Crystal  Symmetry  System  Functional  Remark  Result  observed
rock-salt BP  -  -  DFT-LDA  -  mean atomic volume 9.7 Å³/atom  BP (F-43m): volume 11.68 Å³/atom (diffraction)
AuCaMnSi$_2$  I-4m2  -  MACE-MPA-0 (machine-learned potential)  -  C$_{44}$ 49.83 GPa; Poisson's ratio (Hill) 0.257; aggregate compressional wave velocity V$_P$ 4.670 km s⁻¹; polycrystalline shear wave velocity 2.671 km s⁻¹; Debye temperature from elastic constants 337.6 K  -
Br$_4$ClISc$_2$  Cm  -  DFT-LDA  doubtful: it includes the strain energy of another functional's geometry  enthalpy of formation -2.03 eV atom⁻¹  -
CdHg$_2$Se$_5$Zn$_2$  I-4m2  biaxially strained by -2% in the (001) plane  r2SCAN meta-GGA  -  calculated band gap E$_g$ 0.41 eV  -
Mg4ZnS4Se  R3m  -  DFT-LDA  -  mean atomic volume 22.3 Å³/atom  -
AgTi  Pmma  (010) in-plane biaxial strain of +2.4%, no out-of-plane cell relaxation  DFT (PBEsol)  -  total magnetic moment per atom 0.13 μB per atom  -
CdF$_2$I$_2$Rb$_2$  I4/mmm  -  r²SCAN+D3(BJ)  doubtful  harmonic mean of the directional hole effective masses 1.553 m_e  -
PtRh  R-3m  -  HSE03  -  calculated band gap E$_g$ 0.00 eV  -